| Formula | Space group | System | Method | Remark | Result | experiment |
|---|---|---|---|---|---|---|
| Al2NP | R3m | - | PET-MAD-S 1.6 (machine-learned potential) | - | elastic stiffness coefficient c44 60.92 GPa; Poisson's ratio νH in the Hill approximation 0.265; calculated Vickers hardness (empirical relation) 10.22 GPa; longitudinal sound velocity vl (polycrystalline) 8.762 km s⁻¹; polycrystalline shear wave velocity 4.954 km s⁻¹; Debye characteristic temperature from elastic data 666.8 K | - |
| cupric fluoride | - | freestanding sheet, on the lattice of AgF2 | PBE+U | - | electron affinity 5.6 eV | - |
| B7N6P | I-4m2 | +1.5% biaxial strain in the (001) plane | PET-OMAD-S (machine-learned potential) | - | volume 7 Å3/atom | - |
| ordered Mg0.25Cd0.75O | P3m1 | - | r²SCAN | - | volume 15 Å3/atom | - |
| YGaAlN3 | Cm | -0.75% uniaxial strain along [001] | PET-MAD-S 1.6+D3(BJ) (machine-learned potential) | - | volume 13 Å3/atom | - |
| ordered Ta0.5Nb0.5Co3 | P4/mmm | -2% uniaxial strain along [100] | MACE-MPA-0 (machine-learned potential) | - | E(ε) − E(0) 3.165 meV per atom; longitudinal stress in uniaxial tension (+) or compression (−) -4.015 GPa | - |
| GdTiSb3 | Pbcm | - | PBE+U | - | largest single-site spin moment (m_max) 6.920 μ_B | - |
| AlBN2 | P3m1 | at 2 GPa | PBEsol | - | static dielectric constant ε0 10 | - |
| Ca2HfZrO6 | P4/mmm | on the lattice of Sr2HfZrO6 | r²SCAN | - | effective mass of electrons 0.54 m₀ | - |
| Mg2GeSiO6 | R3 | +1% biaxial strain in the (0001) plane | PBEsol | - | out-of-plane strain normal to (0001) -0.500 % | - |
| 2H-Si0.5Ge0.5 | - | -2.4% uniaxial strain along [0001] | PBEsol | doubtful: the gap is so narrow that the bands may be crossed or inverted | theoretical electronic band gap 0.1 eV | Si0.5Ge0.5 (alloy, amorphous): optical gap = 1.45 eV (film, hydrogenated a-Si,Ge:H, about 50 at.% Ge, glow discharge, Tauc plot) |
| LaTaP2Cl2 | R-3m | at 4 GPa | PET-MAD-S 1.6 (machine-learned potential) | doubtful: it relaxed to a cell whose proportions differ from the given one's by over 8% | volume 22 Å3/atom | - |
| Zn4SSe2Te | Pm | - | PBE+rVV10L | doubtful: it includes the strain energy of another functional's geometry | formation energy per atom -0.6 eV/atom | - |
| Mn2Ag4GaSi | R-3m | - | PET-OMat-S (machine-learned potential) | - | lowest ω_opt(Γ) (< 0 if imaginary) 42.06 cm⁻¹ | - |
| CoNiAl4 | R-3m | - | PET-OMat-S (machine-learned potential) | - | lowest ω_opt(Γ) (< 0 if imaginary) 122.6 cm⁻¹ | - |
| cadmium(II) oxide | Fm-3m | +1.6% uniaxial strain along [110] | r²SCAN | without LO-TO splitting | highest-frequency Γ mode without LO–TO splitting 285 cm⁻¹ | unstrained CdO (rocksalt, Fm-3m): highest zone-centre phonon = 262 cm⁻¹ (infrared measurements) |
| NaCl-type sodium iodide | - | -3% uniaxial strain along [111] | HSEsol | - | theoretical minimum direct band gap 4.538 eV | unstrained NaI (rock salt, Fm-3m): band gap = 5.9 eV (mostly low-temperature values) |
| wurtzite ZnSe | P63mc | +0.8% uniaxial strain along [0001] | LDA | - | volume 22 Å3/atom | unstrained ZnSe (P63mc): volume = 22.39 Å³/atom (diffraction) |
| Pb2SeTe | P3m1 | - | PBE0 | - | theoretical electronic band gap 2.1 eV | PbSe0.5Te0.5 (alloy, Fm-3m): band gap = 0.3 eV (300 K, optical gap) |
| GaBNP | P-6m2 | - | PBE+D3(BJ) | - | volume 15 Å3/atom | - |
| zirconium monocarbide | P63mc | started as P63mc (form 2) | PBE0@PBE | - | theoretical electronic band gap 1.8 eV | - |
| InGaB2N4 | P-42m | - | PBE | - | volume 9 Å3/atom | - |
| Na2LiOs2O6 | R-3 | - | r²SCAN | doubtful: it includes the strain energy of another functional's geometry | formation energy per atom -1.4 eV/atom | - |
| nickel disilicide | Fm-3m | -1.2% uniaxial strain along [001] | GFN1-xTB (tight binding) | without LO-TO splitting | highest-frequency Γ mode without LO–TO splitting 204 cm⁻¹ | - |